First-principles data

- scheelite WSrO4 [I41/a]: B3LYP E_form -2.9 eV atom⁻¹ [observed: formation enthalpy -398.3 kcal/mol (298 K)]
- MgIn2S4 [Imma], on the r2SCAN structure: QSGW calculated minimum direct energy gap 2.69 eV
- AlN: HSE06+D3 maximum phonon frequency at Γ with the non-analytical term correction 953 cm^-1 [observed: zone-centre LO phonon 912 cm⁻¹ (hexagonal, single crystal, E1, infrared spectroscopy)]
- LaOs2 [P63/mmc]: PBE spin magnetic moment of Os 0.00 μB
- wadeite-type K2Si4O9, on the r2SCAN structure: RPA E_form -2.9 eV atom⁻¹ [observed: K2Si4O9 (triclinic, P-1): formation enthalpy -4315.8 kJ/mol (298 K)]
- Rb2In2Te6O16 [P-1]: HSE06, corrected for spin-orbit coupling calculated minimum direct energy gap 4.45 eV
- rock-salt SrS [Fm-3m]: optB86b-vdW volume per atom 27 Å3/atom [observed: volume 27.27 Å³/atom (diffraction)]
- MnPSe3 [R-3]: PBE+D3 (remark: D3 may have made this false) spin magnetic moment of Mn 4.12 μB [observed: ordered moment 3.6 μB (for Mn, 1.5 K, neutron powder diffraction)]
- SnSr2Se5 [P21212]: HSE06, corrected for spin-orbit coupling E_form -1.3 eV atom⁻¹
- Li2SO4·H2O [P21]: PBE0 calculated minimum direct energy gap 8.35 eV
- ZnGdCsTe3 [Cmcm]: HSE06 spin magnetic moment of Gd 7.04 μB
- rock-salt YS [Fm-3m]: rVV10 a-axis lattice constant 5.571 Å [observed: a = 5.496 Å (cubic)]